DFT results

TiSiN2O (space group Cc) / GGA-PBEsol (remark: without LO-TO splitting) / highest phonon wavenumber at q = 0 (without LO–TO splitting): 948 cm^-1
monoclinic SrHfRu$_{4}$Si$_{4}$ (space group C2/m) / GGA-PBEsol (remark: without LO-TO splitting) / highest phonon wavenumber at q = 0 (without LO–TO splitting): 430 cm^-1
monoclinic HfTiGeSi$_{3}$ (space group C2) / PET-OMat-S (machine-learned potential) (remark: without LO-TO splitting) / highest phonon wavenumber at q = 0 (without LO–TO splitting): 368 cm^-1
monoclinic BiNbO$_{4}$ (space group P2/c) / GGA-PBE (remark: without LO-TO splitting) / highest phonon wavenumber at q = 0 (without LO–TO splitting): 718 cm^-1; vs observed: BiNbO4 (Pnna): highest zone-centre phonon = 894 cm⁻¹ (powder, Raman scattering at room temperature)
monoclinic MoReS$_{4}$ (space group Pm) / PBE+D3(BJ) (remark: without LO-TO splitting) / highest phonon wavenumber at q = 0 (without LO–TO splitting): 402 cm^-1
rhombohedral Cs$_{4}$PBr (space group R$\bar{3}$m) / GGA-PBE (remark: without LO-TO splitting) / highest phonon wavenumber at q = 0 (without LO–TO splitting): 169 cm^-1
Ga5P2As3 (space group Imm2) / MACE-MPA-0 (machine-learned potential) (remark: without LO-TO splitting) / highest phonon wavenumber at q = 0 (without LO–TO splitting): 342 cm^-1
orthorhombic Pb$_{5}$S$_{4}$Se (space group Immm) / PET-OMat-S (machine-learned potential) (remark: without LO-TO splitting) / highest phonon wavenumber at q = 0 (without LO–TO splitting): 216 cm^-1
orthorhombic YPb$_{2}$VO$_{6}$ (space group Amm2) / GGA-PBEsol (remark: without LO-TO splitting) / highest phonon wavenumber at q = 0 (without LO–TO splitting): 823 cm^-1
CoAgCu2 (space group P-6m2) / MACE-MPA-0 (machine-learned potential) (remark: without LO-TO splitting) / highest phonon wavenumber at q = 0 (without LO–TO splitting): 222 cm^-1
monoclinic YScIn$_{2}$N$_{4}$ (space group C2/m) / GGA-PBEsol (remark: without LO-TO splitting) / highest phonon wavenumber at q = 0 (without LO–TO splitting): 577 cm^-1
monoclinic Ni$_{2}$GeSi (space group P2$_{1}$/m) / PET-OMat-S (machine-learned potential) (remark: without LO-TO splitting) / highest phonon wavenumber at q = 0 (without LO–TO splitting): 374 cm^-1
hexagonal Hf$_{3}$CN$_{2}$ (space group P6$_{3}$22) / GGA-PBEsol (remark: without LO-TO splitting) / highest phonon wavenumber at q = 0 (without LO–TO splitting): 721 cm^-1
monoclinic MgSiO$_{3}$ (space group C2/m) / MACE-MPA-0+D3(BJ) (machine-learned potential) (remark: without LO-TO splitting) / highest phonon wavenumber at q = 0 (without LO–TO splitting): 973 cm^-1; vs observed: MgSiO3 (R-3): highest zone-centre phonon = 802 cm⁻¹ (powder, 293 K, Raman spectroscopy)
hexagonal TaNbC$_{2}$ (space group P$\bar{6}$m2) / GGA-PBEsol (remark: without LO-TO splitting) / highest phonon wavenumber at q = 0 (without LO–TO splitting): 695 cm^-1
WMoO4 (space group Cm) / CHGNet 0.3.0+D3(BJ) (machine-learned potential) (remark: without LO-TO splitting) / highest phonon wavenumber at q = 0 (without LO–TO splitting): 650 cm^-1
trigonal TiMoN$_{2}$ (space group P$\bar{3}$m1) / MACE-MPA-0 (machine-learned potential) (remark: without LO-TO splitting) / highest phonon wavenumber at q = 0 (without LO–TO splitting): 547 cm^-1
rhombohedral TaNbFe$_{4}$Al$_{2}$ (space group R$\bar{3}$m) / GGA-PBE (remark: without LO-TO splitting) / highest phonon wavenumber at q = 0 (without LO–TO splitting): 338 cm^-1
monoclinic Ru$_{3}$Rh$_{4}$ (space group C2/m) / PET-OMAD-S (machine-learned potential) (remark: without LO-TO splitting) / highest phonon wavenumber at q = 0 (without LO–TO splitting): 226 cm^-1
orthorhombic Ti$_{2}$VCN$_{2}$ (space group Immm) / PET-OMat-S (machine-learned potential) (remark: without LO-TO splitting) / highest phonon wavenumber at q = 0 (without LO–TO splitting): 680 cm^-1
In2CS (space group R3m) / GGA-PBE (remark: without LO-TO splitting) / highest phonon wavenumber at q = 0 (without LO–TO splitting): 507 cm^-1
orthorhombic ZrTiSi$_{2}$ (space group Pmn2$_{1}$) / GGA-PBE (remark: without LO-TO splitting) / highest phonon wavenumber at q = 0 (without LO–TO splitting): 418 cm^-1
InTiF4 (space group P-43m) / SevenNet-l3i5 (machine-learned potential) (remark: without LO-TO splitting) / highest phonon wavenumber at q = 0 (without LO–TO splitting): 695 cm^-1
monoclinic PdSeS (space group P2$_{1}$/c) / PET-OMAD-S (machine-learned potential) (remark: without LO-TO splitting) / highest phonon wavenumber at q = 0 (without LO–TO splitting): 426 cm^-1
tetragonal MnZnS$_{2}$ (space group P4/mmm) / PET-OMat-S (machine-learned potential) (remark: without LO-TO splitting) / highest phonon wavenumber at q = 0 (without LO–TO splitting): 257 cm^-1
Hf3ZrN4Cl4 (space group Cm) / SevenNet-l3i5+D3(BJ) (machine-learned potential) (remark: without LO-TO splitting) / highest phonon wavenumber at q = 0 (without LO–TO splitting): 668 cm^-1
In2Ga3P5 (space group Cm) / PET-MAD-S 1.6 (machine-learned potential) (remark: without LO-TO splitting) / highest phonon wavenumber at q = 0 (without LO–TO splitting): 366 cm^-1
tetragonal TaNbRu$_{2}$ (space group P4/mmm) / GGA-PBE (remark: without LO-TO splitting) / highest phonon wavenumber at q = 0 (without LO–TO splitting): 198 cm^-1
orthorhombic MnFe$_{3}$ (space group Cmmm) / PET-OMat-S (machine-learned potential) (remark: without LO-TO splitting) / highest phonon wavenumber at q = 0 (without LO–TO splitting): 307 cm^-1
InGa2P2As (space group Imm2) / PET-OMat-S (machine-learned potential) (remark: without LO-TO splitting) / highest phonon wavenumber at q = 0 (without LO–TO splitting): 348 cm^-1
NbVN2 (space group P3m1) / PET-MAD-S 1.6 (machine-learned potential) (remark: without LO-TO splitting) / highest phonon wavenumber at q = 0 (without LO–TO splitting): 625 cm^-1
monoclinic TaReS$_{4}$ (space group Pm) / PET-OMat-S+D3(BJ) (machine-learned potential) (remark: without LO-TO splitting) / highest phonon wavenumber at q = 0 (without LO–TO splitting): 415 cm^-1